Y3Au2 (P4/mbm): theory against experiment

Volume
- calculated, r2SCAN meta-GGA: 25.27 Å³/atom
- calculated, DFT-LDA: 23.46 Å³/atom
- calculated, MACE-MPA-0 (machine-learned potential): 25.79 Å³/atom
- calculated, DFT (PBEsol): 24.36 Å³/atom
- calculated, DFT (PBE): 25.53 Å³/atom
- expt.: 25.38 Å³/atom (293 K, diffraction)

Lattice constant a
- calculated, DFT (PBEsol): 8.046 Å
- expt.: 8.059 Å (293 K, diffraction)

Lattice constant c
- calculated, DFT (PBEsol): 3.752 Å
- expt.: 3.907 Å (293 K, diffraction)